Computed values

Task: estimate the PBE+D3(BJ) result for an atomically thin sheet of monoclinic HfPt2SSe5 (space group Cm, #8) (1 layer).
Answer: cleavage energy 0.5 J m⁻²

Q: What does WC give for tetragonal Na2CaOF2 (space group P4/mmm, #123) (under +1% of biaxial strain in the (001) plane (on the ordered crystal's own axes))?
A: The calculated width of the largest electronic gap close to EF is 2.331 eV and the calculated energy gap between occupied and unoccupied states is 2.331 eV.

Task: estimate the GGA-PBEsol result for layered hexagonal AlN (0001) (space group P63/mmc, #194) (6.3 Å film).
Answer: calculated band-gap energy 3.3 eV
Experimentally, bulk AlN (2H, P63mc) has a band gap of 6.2 eV (300 K).

Q: What does GGA-PBE give for In2SbBi (space group P21/m)?
A: The calculated band-gap energy is 0.0 eV.

Task: estimate the rSCAN result for orthorhombic Mg2Ge2C2SeS (space group Fmm2, #42).
Answer: energy of mixing ΔE_mix (reference states: MgGeCS and MgGeCSe, both in space group Pmm2) 3.260 meV per atom

Q: What does PET-OMat-S (machine-learned potential) give for rhombohedral AgInTe2 (space group R3m, #160)?
A: The enthalpy of formation is -0.3 eV/atom.
Measurements on AgInTe2 (I-42d) find a formation enthalpy of -123 kJ/mol, or -0.3187 eV/atom.

Task: estimate the GGA-PBE result for rhombohedral ordered ZnS0.5Te0.5 (11-20) (space group R3m, #160) (4.0 Å film).
Answer: E_vac − E_VBM 5.7 eV

Task: estimate the GGA-PBE result for a thin (010)-oriented layer of CrMnAs2 (about 12 Å thick (on the ordered crystal's own axes)).
Answer: WF 3.8 eV

Task: estimate the HSE06@PBE result for trigonal ordered Mg0.5Zn0.5O (space group P3m1, #156).
Answer: calculated Eg^dir 3.591 eV
Experimentally, Mg0.5Zn0.5O (alloy, P63mc) has a band gap of 4.5 eV (film).

Task: estimate the GGA-PBEsol result for the (110) surface of Mo (space group Im-3m) (6.6 Å film).
Answer: γ_surf 3.3 J m⁻²
As measured, Mo (Im-3m) has a mean surface energy of 2.6 J/m².

Task: estimate the SevenNet-0 (machine-learned potential) result for ilmenite CdSnO3 (space group R-3).
Answer: atomic volume 14 Å³/atom

Q: What does PBE+D3(BJ) give for a neutral W vacancy (next to 3 S and 3 Te) in W2S3Te (space group P3m1) (24-atom cell)?
A: The average outward breathing displacement of the defect's nearest neighbours is -0.047 Å and the maximum host-atom displacement is 0.260 Å.

Q: What does HSE06+D3(BJ) give for α-quartz SiO2 (0001) (16.4 Å film)?
A: The electron affinity is 4.0 eV.
In the lab, SiO2 (amorphous) shows an electron affinity of 0.9 eV (300 K, approximate).

Task: estimate the GGA-PBE result for triclinic Zn4SnGeSi2N8 (space group P1, #1).
Answer: energy of mixing ΔE_mix (reference states: Zn2GeSiN4 and Zn2SnSiN4, both in space group Pc) 9.094 meV per atom

Q: What does LDA give for Se substituting for Cl in a sheet of CrOCl (12.5% Se) (remark: doubtful)?
A: The E_vac − E_VBM is 5.5 eV.

Task: estimate the r2SCAN+rVV10 result for a sheet of Ta2PdSe6 (space group C2/m) (2 layers).
Answer: WF 5.2 eV

Task: estimate the LDA result for a neutral Hg-on-Se antisite in Hg2TeSe (space group P-4m2) (32-atom cell).
Answer: calculated energy gap between occupied and unoccupied states 0.000 eV

Q: What does GGA-PBEsol give for gold on the manganese site in L12 MnPt3 (1 in 8)?
A: The electronic density of states near the Fermi level (within about 0.4 eV) is 0.893 states/eV per atom, the spin polarization near the Fermi level is 26.25 %, the total spin magnetic moment of the cell is 29.18 Bohr magnetons and the highest spin magnetic moment among all atomic sites is 3.816 Bohr magnetons.

Q: What does HSE give for the (111) surface of cubic Ag2O (space group Pn-3m) (10.9 Å film)?
A: The calculated band-gap energy is 1.4 eV.
In experiments on bulk Ag2O (Pn-3m), the band gap is 1.4 eV (direct, approximate).

Q: What does GGA-PBE give for nitrogen on the oxygen site in tetragonal HfO2 (under +1% of biaxial strain in the (001) plane, 6.25% N)?
A: The calculated width of the largest electronic gap close to EF is 3.090 eV and the calculated energy gap between occupied and unoccupied states is 0.394 eV.
Experiment gives undoped HfO2 (monoclinic, P21/c) a band gap of 5.7 eV.

Q: What does HSE give for tetragonal PdPtS2 (space group I4122, #98) (remark: doubtful)?
A: The calculated band-gap energy is 1.0 eV.

Q: What does r²SCAN give for aluminum on the silicon site in hexagonal TiTaSi2 (space group P-6m2, #187) (1 in 18)?
A: The electronic density of states near the Fermi level (within about 0.4 eV) is 0.460 states/eV per atom.

Q: What does GGA-PBEsol give for the (100) surface of CsCNS (space group Pnma) (7.9 Å film)?
A: The electron affinity is 1.3 eV.

Q: What does GGA-PBEsol give for nickel on the copper site in stannite Cu2ZnGeTe4 (1 in 8)?
A: The substitution energy is 0.2 eV.

Task: estimate the SevenNet-l3i5 (machine-learned potential) result for monoclinic In2Ga3Sc3N8 (space group Pm, #6).
Answer: atomic volume 14 Å³/atom

Q: What does HSE03 give for trigonal NaCrS2 (11-20) (space group P-3m1, #164) (7.0 Å film)?
A: The electron affinity is 3.9 eV.

Task: estimate the GGA-PBEsol result for chalcopyrite AgGaSe2 (110) (4.2 Å film) (remark: doubtful).
Answer: minimum interatomic distance 2.346 Å

Task: estimate the PBE0@PBE result for wurtzite MgTe (11-20) (9.1 Å film).
Answer: electron affinity 2.6 eV

Q: What does GGA-PBE give for an atomically thin sheet of ZrTiSn2S8?
A: The enthalpy of formation is -0.8 eV/atom.

Q: What does PBE+D3(BJ) give for a sheet of BiSbSeTe2 (space group C2/m) (2 layers)?
A: The calculated Eg^dir is 0.504 eV.

Q: What does GGA-PBEsol give for the (100) surface of CuVOTe (space group P4/nmm) (7.2 Å film)?
A: The WF is 4.5 eV.

Task: estimate the PET-OMat-S (machine-learned potential) result for trigonal CrFeSb2 (10-10) (space group P-3m1, #164) (10.2 Å film).
Answer: γ_surf 1.0 J m⁻²